Computed values

* orthorhombic W2MoS9 (space group Cmmm): PBEsol volume 27.3 Å³ per atom
* tetragonal PbSrGe2O6 (space group P4/mmm), keeping the BaSrGe2O6 lattice: PBE shear modulus (Hill average) 99.07 GPa, Young's modulus (Hill average) 238.6 GPa, elastic constant C11 225.9 GPa, elastic constant C12 87.99 GPa, elastic constant C13 88.74 GPa, elastic constant C33 228.3 GPa
* orthorhombic InBN2 (space group Aem2): rev-vdW-DF2 volume 11.4 Å³ per atom
* rhombohedral Bi2RuAlO6 (space group R-3): PET-OMat-S (machine-learned potential) bulk modulus 131 GPa
* trigonal InGaAlP3 (space group P3m1): PBE+D3(BJ) volume 22.1 Å³ per atom
* monoclinic ordered Sn1.5Si1.5N4 (space group Pm), (010) biaxial strain, ε = +1.2%: LDA (remark: doubtful) hole mass (harmonic mean over directions) 1.982 m_e
* orthorhombic La3Si7 (space group Cmmm): PBE+D3(BJ) calculated band gap 0.00 eV
* monoclinic In2GaAs3 (space group Cm): MACE-MPA-0 (machine-learned potential) energy of formation -0.26 eV per atom
* orthorhombic Ta3TiC4 (space group Pmmm), uniaxial strain ∥ [010]: -1.5%: LDA volume 10.4 Å³ per atom
* CSi7 (space group P-43m): LDA Poisson's ratio (Hill average) 0.224, Vickers hardness (empirical estimate) 11.71 GPa, longitudinal speed of sound in a polycrystal 9.179 km/s, transverse speed of sound in a polycrystal 5.476 km/s, elastic Debye temperature 705.3 K
* antifluorite potassium selenide: GW (G0W0 from PBE) calculated band gap 3.94 eV
* thallium indium disulfide-III (space group P63/mmc), (11-20) biaxial strain, ε = +2%: optB88-vdW calculated band gap 0.35 eV [measured: unstrained TlInS2 (C2/c): band gap 2.2 eV (indirect)]
* Na5Cr2F13 (space group C2/m): r²SCAN largest spin moment on one atom 2.040 μB
* ZrNb2MoN4 (space group P3m1): PET-OMat-S (machine-learned potential) energy of formation -0.90 eV per atom
* rhombohedral Ta3V3GaGe (space group R3), (10-10) biaxial strain, ε = -1.5%: PBEsol lattice constant c 8.326 Å, density 11.71 g/cm³, mean distance to the nearest neighbour 2.513 Å, shortest distance from V to its first shell of neighbours 2.432 Å, longest distance from V to its first shell of neighbours 3.264 Å, strain normal to the (10-10) plane 1.838 %
* cubic tin (Sn) (space group Pm-3m): PBE+D2 volume 27.2 Å³ per atom [measured: Sn (I41/amd): volume 27.05 Å³/atom (diffraction)]